Simulation summary

* Ti4S4TeSe3 (P3m1), sheet, 2 layers: PBE+D3(BJ) average DOS within approximately ±0.2 eV of the Fermi level 0.275 states/eV per atom
* Ga2AlP2As (P3m1, no. 156), Si_{P} center (next to 3 Al and 1 Ga), 1 in 8: MACE-MPA-0 (machine-learned potential) substitution energy 1.7 eV
* zinc tin nitride (P-6m2, no. 187), (11-20) surface plane, 3.6 Å film: PBE+D3 (remark: doubtful: it includes the strain energy of another functional's geometry) surface energy per unit area 1.1 J m⁻²
* cubic STO (Pm-3m, no. 221): MACE-MPA-0+D3(BJ) (machine-learned potential) Voigt–Reuss–Hill shear modulus 113.3 GPa, Hill-averaged Young's modulus 281.0 GPa, c11 332.5 GPa, c12 103.5 GPa, c44 112.6 GPa; vs experiment: shear modulus 117 GPa (perovskite, isotropic aggregate value), Young's modulus 285 GPa, C11 318.1 GPa (single crystal, 293 K, ultrasonic), C12 100.64 GPa (cubic, single crystal, 298 K), C44 121.5 GPa (single crystal, 300 K)
* InGa4As3Sb2 (Imm2, no. 44), (010) surface plane, 8.5 Å film: PBE+D3(BJ) (remark: doubtful: it includes the strain energy of another functional's geometry) surface energy per unit area 0.7 J m⁻²
* α′-Ag3In (Pm-3m), neutral Ag-on-In antisite, 32-atom cell: r2SCAN (remark: doubtful) average DOS within approximately ±0.4 eV of the Fermi level 0.282 states/eV per atom
* TaNO (C2/m): PBE unit cell dimension a 13.16 Å, lattice parameter b 3.890 Å, unit-cell parameter c 6.755 Å, ρ_calc 8.506 g/cm³, mean NN distance 1.958 Å, β (conventional cell) 107.6 °; vs experiment: a = 12.931, b = 3.874, c = 6.698 Å (powder X-ray diffraction, on the paper's own axes)
* SnPtS4 (P2/m), sheet, 2 layers: LDA IP 6.3 eV
* Ga4N3P (P3m1), Cd substituting for Ga (site 2 of 4), 1 in 16: PBEsol average DOS within approximately ±0.4 eV of the Fermi level 0.056 states/eV per atom
* In3PAsSb (P3m1, no. 156): SevenNet-0 (machine-learned potential) lowest ω_opt(Γ) (< 0 if imaginary) 33.61 1/cm
* InGaO3 (Cm, no. 8), neutral Cu_{i} center, 30-atom cell, from the pure elements: MACE-MPA-0+D3(BJ) (machine-learned potential) E_f 2.1 eV
* InAlO3 (R3c, no. 161): RPBE (remark: doubtful: it includes the strain energy of another functional's geometry) E_f -2.0 eV per atom
* IrPt2PdSi4 (Pm), neutral Ir-on-Pt antisite (next to 2 Pd, 2 Pt and 6 Si), 32-atom cell, from the pure elements: r2SCAN (remark: doubtful: it includes the strain energy of another functional's geometry) E_f -0.2 eV
* Al5P4As (R3m), (11-20) surface, 7.8 Å film: LDA computed VBM–CBM gap 1.2 eV
* Ti2NbVO8 (P1, no. 1), Pb_{Ti} center (site 2 of 2), 1 in 6: LDA net μ_spin per cell 4 μ_B, maximum local spin moment 1.061 μ_B
* hexagonal gadolinium(III) chloride, (0001) surface plane, 6.1 Å film: PBE electron affinity χ 5.8 eV